formula & space group & functional & remark & result & experiment \\
\hline
Zn3WN4 & Pmn21 & G0W0 with the Bethe-Salpeter equation (from r2SCAN) & estimated for the indirect exciton, with the direct one at 3.75 eV & computed optical energy gap from BSE on top of G0W0 3.51 eV & band gap 4.0 eV (powder, diffuse reflectance) \\
Bi2Mg4O9 & P-3c1 & G0W0 with the Bethe-Salpeter equation (from r2SCAN) & - & computed optical energy gap from BSE on top of G0W0 3.29 eV; lowest direct exciton energy (G0W0+BSE) 3.32 eV; computed exciton binding energy Eb accounted for in the optical band gap 0.29 eV & - \\